## ordered Mg<sub>0.5</sub>Hg<sub>0.5</sub>S (#166)
SevenNet-0 (machine-learned potential) results
formation energy: -0.73 eV per atom

## YAuIn<sub>5</sub> (#123)
PET-OMAD-S (machine-learned potential) results
bulk modulus: 63 GPa

## arsenic (#166)
r²SCAN+D3(BJ) results
volume: 29.2 Å³ per atom
experiment: As (Cmce): volume = 22.13 Å³/atom (diffraction)

## Ag<sub>2</sub>CdSiSTe<sub>3</sub> (#8)
DFT (r2SCAN) results
remark: without LO-TO splitting
highest zone-center phonon: 454 cm⁻¹

## HgZn<sub>2</sub>S<sub>2</sub>Te (#156)
QSGW results
theoretical band gap: 1.21 eV

## Cd<sub>3</sub>HgSn<sub>4</sub>S<sub>4</sub> (#8)
hybrid DFT (HSE06) results
density of states within about 0.4 eV of the Fermi level: 0.153 states/eV per atom

## CaVNiAs2 (I-4m2), on the lattice of SrVNiAs2
DFT (PBEsol) results
mean distance to the nearest neighbour: 2.575 Å
mean distance from the Ca site to its 20 nearest neighbours: 3.536 Å

## Mg<sub>2</sub>Zn<sub>4</sub>S<sub>5</sub>Te (#143)
DFT (r2SCAN) results
static dielectric constant: 8.4

## Ba<sub>2</sub>Sc<sub>2</sub>Ag<sub>2</sub>S<sub>4</sub>TeSe (#38)
r²SCAN+D3(BJ) results
remark: doubtful: it includes the strain energy of another functional's geometry
formation energy: -1.67 eV per atom

## CuGe2PdSr (No. 119)
PET-OMAD-S (machine-learned potential) results
elastic constant C44: 39.99 GPa
Poisson's ratio (Hill average): 0.302
longitudinal speed of sound in a polycrystal: 4.246 km/s
transverse speed of sound in a polycrystal: 2.261 km/s
elastic Debye temperature: 283.2 K

## In<sub>5</sub>PAs<sub>3</sub>Sb (#160)
PET-OMat-S+D3(BJ) (machine-learned potential) results
elastic constant C44: 20.95 GPa
Poisson's ratio (Hill average): 0.300
Vickers hardness (empirical estimate): 3.564 GPa
longitudinal speed of sound in a polycrystal: 3.908 km/s
transverse speed of sound in a polycrystal: 2.088 km/s
elastic Debye temperature: 225.5 K

## Nb2SiP (P4mm)
DFT (r2SCAN) results
density of states within about 0.2 eV of the Fermi level: 0.477 states/eV per atom
mean Fermi velocity: 4.456 10⁵ m/s
Drude plasma energy (mean over directions): 4.428 eV
Drude plasma energy (in the basal plane): 5.169 eV
Drude plasma energy (along c): 2.323 eV
resistivity times mean free path, ρλ (mean over directions): 14.40 10⁻¹⁶ Ω m²

## MnHgS2 (Pmc21)
DFT (r2SCAN) results
remark: not the ground state
magnetic moment: 1.25 μB per atom

## TaSi (#109)
TM results
density of states within about 0.2 eV of the Fermi level: 0.836 states/eV per atom
mean Fermi velocity: 2.418 10⁵ m/s

## MnCoPtNi (#47), +0.75% biaxial strain in the (001) plane
hybrid DFT (HSE06) results
density of states within about 0.2 eV of the Fermi level: 0.260 states/eV per atom
spin polarisation near the Fermi level: -37.26 %
largest spin moment on one atom: 4.229 μB
energy relative to the unstrained cell: 0.704 meV/atom
mean in-plane stress, positive in tension: 1.204 GPa

## W<sub>5</sub>TiAl<sub>2</sub> (#115)
optB88-vdW results
theoretical band gap: 0.00 eV

## TiPd<sub>7</sub> (#139), +2.4% biaxial strain in the (100) plane, other dimensions held
DFT (r2SCAN) results
density of states within about 0.2 eV of the Fermi level: 0.811 states/eV per atom
energy relative to the unstrained cell: 19.39 meV/atom
mean in-plane stress, positive in tension: 8.228 GPa

## ZrCoPtZn (#216), on the lattice of ZrCoNiZn
DFT (r2SCAN) results
magnetic moment: 0.25 μB per atom

## TaWSe<sub>3</sub>Te (#156), +3% shear strain between [0001] and [1-100]
rVV10 results
lowest optical phonon at the zone centre (negative if imaginary): 16.48 cm⁻¹

## AlBiSe (#11), +2.4% uniaxial strain along [010]
r²SCAN+D3(BJ) results
lowest optical phonon at the zone centre (negative if imaginary): 49.71 cm⁻¹

## LaYCuZn (F-43m), on the lattice of LaYAgZn
DFT (r2SCAN) results
remark: without LO-TO splitting
highest zone-center phonon: 122 cm⁻¹

## TiRhNi<sub>2</sub> (#123)
DFT (r2SCAN) results
lattice constant a: 3.615 Å
lattice constant c: 3.775 Å
density: 9.027 g/cm³
mean distance to the nearest neighbour: 2.556 Å
mean distance from Ni to its 12 nearest neighbours: 2.594 Å

## CaAuB (#187)
DFT-LDA results
remark: doubtful
mean Fermi velocity: 5.595 10⁵ m/s

## In<sub>4</sub>GaAl<sub>3</sub>P<sub>8</sub> (#119)
hybrid DFT (HSE06) results
remark: doubtful: it includes the strain energy of another functional's geometry
formation energy: -0.49 eV per atom

## magnesium orthosilicate (#164), +2.4% uniaxial strain along [11-20]
vdW-DF2 results
volume: 11.1 Å³ per atom
experiment: unstrained Mg2SiO4 (Pnma): volume = 10.36 Å³/atom (295 K, diffraction)

## Al<sub>2</sub>BPAs<sub>2</sub> (#156)
PBEsol on HSE06 bands+SOC results
electron mobility at 300 K (mean over directions): 704.8 cm²/(V s)
electron mobility at 300 K (in the basal plane): 942.6 cm²/(V s)
electron mobility at 300 K (along c): 229.1 cm²/(V s)
electron mobility at 300 K (in the strained plane, on average): 942.6 cm²/(V s)
electron mobility at 300 K (normal to the strained plane): 229.1 cm²/(V s)
hole mobility at 300 K (mean over directions): 371.6 cm²/(V s)

## NaCl-type gallium telluride
DFT (r2SCAN) results
volume: 25.2 Å³ per atom
experiment: GaTe (C2/m): volume = 29.94 Å³/atom (diffraction)

## Ba<sub>2</sub>CuAgO<sub>8</sub> (#1)
hybrid DFT (HSE06) results
volume: 15.3 Å³ per atom

## AgHg<sub>2</sub>GaTe<sub>4</sub> (#121)
PET-OMAD-S+D3(BJ) (machine-learned potential) results
elastic constant C44: 19.99 GPa
Poisson's ratio (Hill average): 0.369
longitudinal speed of sound in a polycrystal: 3.026 km/s
transverse speed of sound in a polycrystal: 1.378 km/s
elastic Debye temperature: 147.2 K

## Ti<sub>10</sub>CdIn (#12)
hybrid DFT (HSE06) results
density of states within about 0.4 eV of the Fermi level: 0.814 states/eV per atom

## Mg<sub>2</sub>Rh<sub>3</sub>In (#65), -0.75% uniaxial strain along [100]
DFT (r2SCAN) results
lattice constant a: 4.384 Å
lattice constant b: 13.26 Å
lattice constant c: 3.155 Å
density: 8.549 g/cm³
mean distance to the nearest neighbour: 2.691 Å
shortest distance from Rh to its first shell of neighbours: 2.686 Å

## ZrTi<sub>2</sub>Se<sub>6</sub> (#164), -3.6% uniaxial strain along [1-100], other dimensions held
r²SCAN+D3(BJ) results
mean distance to the nearest neighbour: 2.566 Å
shortest distance from Ti to its first shell of neighbours: 2.531 Å
longest distance from Ti to its first shell of neighbours: 2.560 Å